We ran DFT (LDA) on trigonal PdB [P-3m1, #164] and found that its density of electronic states g(E) within roughly 0.2 eV on either side of the Fermi level is 0.102 states/eV per atom.
We ran PET-OMat-S (machine-learned potential) on trigonal ZnO [P3m1, #156] (remark: without LO-TO splitting) and found that its ω_max(Γ) is 520 cm^-1. Experimentally, ZnO (P63mc) has a highest zone-centre phonon of 551.7 cm⁻¹ (single crystal, 10 K, inelastic neutron scattering).